{"formula": "Au₂AsPO₈", "sg": "C2, No. 5", "case": "ε_[010] = +1.2%, uniaxial", "xc": "DFT (r2SCAN)", "static relative permittivity": 5.8}
{"formula": "Cs₄AuCuAs₂", "sg": "C2/m, No. 12", "case": "uniaxial ε_[100] = +1.5%, ε⊥ = 0", "xc": "DFT (r2SCAN)", "remark": "doubtful", "static relative permittivity": 12.5}
{"formula": "CsRbAu₂O₄", "sg": "Amm2, No. 38", "xc": "DFT (r2SCAN)", "static relative permittivity": 6.2}
{"formula": "CsBrF₂", "sg": "R-3m, No. 166", "case": "(0001) plane strained biaxially by -1.5%", "xc": "DFT-PBEsol", "static relative permittivity": 7.5}
{"formula": "ilmenite CdSnO3", "sg": "R-3", "case": "+2.4% biaxial strain in the (10-10) plane, other dimensions held", "xc": "DFT (r2SCAN)", "static relative permittivity": 13.5}
{"formula": "ZnHgS₂", "sg": "I-42d, No. 122", "xc": "DFT-PBEsol", "remark": "doubtful", "static relative permittivity": 14.9}
{"formula": "RaMgSbH", "sg": "P3m1, No. 156", "xc": "DFT-PBEsol", "static relative permittivity": 15.1}
{"formula": "ScGaN2", "sg": "P1", "xc": "DFT (r2SCAN)", "static relative permittivity": 11.6}
{"formula": "Be₃Zn₃S₂Se₄", "sg": "Cm, No. 8", "xc": "DFT (r2SCAN)", "static relative permittivity": 8.5}
{"formula": "GeO₂", "sg": "I-4m2, No. 119", "xc": "DFT-PBEsol", "static relative permittivity": 5.0, "experiment": "GeO2 (P42/mnm): static permittivity = 14.5 (single crystal, in the basal plane, infrared reflectance)"}
{"formula": "Na₄H₂O₂BrCl", "sg": "Pm, No. 6", "xc": "DFT-PBEsol", "static relative permittivity": 7.3}
{"formula": "PbB2SnO6", "sg": "R-3", "case": "+3% uniaxial strain along [0001]", "xc": "DFT-PBEsol", "static relative permittivity": 15.9}
{"formula": "Sr₂TaNbF₁₄", "sg": "Pm, No. 6", "case": "(001) plane strained biaxially by +1.5%", "xc": "DFT-PBEsol", "static relative permittivity": 10.6}
{"formula": "rhombohedral KNbO₃", "case": "(0001) plane strained biaxially by +1%", "xc": "DFT (r2SCAN)", "static relative permittivity": 29.5, "experiment": "unstrained KNbO3 (perovskite, Amm2): static permittivity = 700 (298 K)"}
{"formula": "CaB₂SiO₆", "sg": "R-3, No. 148", "case": "+2% (11-20) biaxial strain, out-of-plane dimension fixed", "xc": "DFT (r2SCAN)", "static relative permittivity": 9.2}
{"formula": "c-BAs", "xc": "DFT-PBEsol", "static relative permittivity": 10.0}